orthorhombic CoCuAl (space group Pmmm)
functional: PBE
density of states within about 0.2 eV of the Fermi level: 0.899 states/eV per atom
spin polarisation near the Fermi level: -64.72 %
largest spin moment on one atom: 1.762 μB

tetragonal ordered Zn0.5Cd0.5Te (space group P-4m2), +1.2% biaxial strain in the (001) plane
functional: PBE
volume: 33.3 Å³ per atom

body-centered cubic tantalum
functional: PBE
density of states at the Fermi level: 1.303 states/eV per atom
mean Fermi velocity: 6.119 10⁵ m/s

face-centered cubic cobalt, no spin
functional: r²SCAN
lattice constant a: 3.412 Å
density: 9.856 g/cm³
mean distance to the nearest neighbour: 2.413 Å
measured: Co (α (fcc), Fm-3m): a = 3.545 Å (above 422 °C); Co (α, fcc, Fm-3m): density 8.7 g/cm³ (high-temperature phase)

Fe2PtNi (space group Pmmm), +2% biaxial strain in the (001) plane
functional: PBEsol
volume: 12.5 Å³ per atom

tetragonal BiVO4 (BVO) (space group P4/nbm)
functional: B3LYP
theoretical smallest direct gap: 2.622 eV

tetragonal Sr2TiRuO6 (space group I4/m)
functional: MACE-MPA-0 (machine-learned potential)
volume: 12.5 Å³ per atom

Ge5Si3 (space group P3m1), at 2 GPa
functional: PBEsol
volume: 21.5 Å³ per atom

hexagonal ordered Pt2Ge0.5Si0.5 (space group P-6)
functional: PBE
remark: doubtful: it includes the strain energy of another functional's geometry
energy of formation: -0.47 eV per atom

γ-indium monoselenide (space group R3m), -1% uniaxial strain along [0001]
functional: HSE06@PBE
theoretical band gap: 0.77 eV
measured: unstrained InSe (γ, R3m): band gap 1.29 eV

BaCl2 (space group P-62m)
functional: LAK
volume: 30.2 Å³ per atom
measured: BaCl2 (Fm-3m): volume 32.95 Å³/atom (diffraction)

orthorhombic ordered In0.5Ga0.5P (space group Amm2)
functional: GFN1-xTB (tight binding)
volume: 24.1 Å³ per atom

GaAlO3 (space group Cm), -1.5% uniaxial strain along [001]
functional: PBEsol
hole mass (harmonic mean over directions): 3.572 m_e
energy relative to the unstrained cell: 1.853 meV/atom
uniaxial stress, positive in tension: -3.710 GPa

trigonal Sn3Ge4Si5 (space group P3m1), -1.5% biaxial strain in the (0001) plane, other dimensions held
functional: HSE06
theoretical band gap: 0.00 eV

Ga3InN4 (space group Cm)
functional: PBE0@PBE
theoretical band gap: 2.60 eV
measured: In0.25Ga0.75N (alloy, wurtzite, P63mc): band gap 2.71 eV (film, spectroscopic ellipsometry)

Ge5Si9 (space group R3m), -1.5% biaxial strain in the (0001) plane
functional: PBEsol
strain normal to the (0001) plane: 0.663 %

trigonal AuCu9Ga2 (space group P3m1), -0.8% biaxial strain in the (0001) plane
functional: PET-OMAD-S (machine-learned potential)
volume: 12.5 Å³ per atom

1T-tin diselenide, -1.5% uniaxial strain along [0001]
functional: GW (G0W0@PBE)
theoretical band gap: 0.60 eV
measured: unstrained SnSe2 (1T layered hexagonal (trigonal), P-3m1): band gap 1.21 eV (77.6 K, scanning tunneling spectroscopy)

monoclinic ordered PbS0.5Se0.25Te0.25 (space group Pm)
functional: optB88-vdW
mean electron mass: 0.33 electron masses

In2GaAs3 (space group I-4m2), -2.4% biaxial strain in the (001) plane
functional: PBE
lattice constant a: 4.166 Å
lattice constant c: 18.57 Å
density: 5.401 g/cm³
mean distance to the nearest neighbour: 2.574 Å
shortest distance from In to its first shell of neighbours: 2.634 Å
longest distance from In to its first shell of neighbours: 2.641 Å

monoclinic ordered Sn0.2Ge0.8Te (space group Cm), +2.4% biaxial strain in the (001) plane
functional: r²SCAN
theoretical band gap: 0.62 eV

trigonal AlGa2Sb3 (space group P3m1)
functional: PBEsol
theoretical band gap: 0.24 eV

cubic InGe2TaO6 (space group Fm-3m)
functional: LDA
mean electron mass: 0.29 electron masses

tetragonal ordered Sn0.2Ge0.8 (space group I-4m2)
functional: SCAN
density of states within about 0.2 eV of the Fermi level: 0.051 states/eV per atom

hexagonal HfW3C2 (space group P63/mmc)
functional: PET-OMAD-S (machine-learned potential)
remark: doubtful: the cell is unstable against strain in DFT
shear modulus (Hill average): 38.99 GPa
Young's modulus (Hill average): 110.8 GPa
elastic constant C11: 276.7 GPa
elastic constant C12: 222.4 GPa
elastic constant C13: 189.0 GPa
elastic constant C33: 362.3 GPa

ordered W0.5Mo0.5S2, isolated sheet, -0.75% uniaxial strain along a shortest lattice vector
functional: SCAN
electron affinity: 4.27 eV

rhombohedral CsCdCl3 (cesium cadmium chloride) (space group R-3m)
functional: PW91
remark: doubtful: it includes the strain energy of another functional's geometry
energy of formation: -1.55 eV per atom
measured: CsCdCl3 (6-layer polytype, P63/mmc): formation enthalpy -873 kJ/mol (powder, 298.1 K, solution calorimetry)

Ti2Fe3Ga (space group P63/mmc)
functional: PW91
remark: doubtful
net moment: 0.56 μB per atom

rhombohedral ordered GeS0.5Se0.5 (space group R-3m)
functional: PBE
bulk modulus: 61 GPa

tetragonal La2MnHfO6 (space group P4/mmm), at 6 GPa
functional: PBE+U
density of states within about 0.2 eV of the Fermi level: 0.304 states/eV per atom
spin polarisation near the Fermi level: 19.39 %
largest spin moment on one atom: 4.210 μB

trigonal In2AlAs3 (space group P3m1)
functional: revPBE+D3(BJ)
elastic constant C33: 119.0 GPa
elastic constant C44: 25.78 GPa
Poisson's ratio (Hill average): 0.294
Vickers hardness (empirical estimate): 4.512 GPa
longitudinal speed of sound in a polycrystal: 4.474 km/s
transverse speed of sound in a polycrystal: 2.418 km/s

rosiaite-type lead metaantimonate, at 6 GPa
functional: r²SCAN
theoretical smallest direct gap: 2.829 eV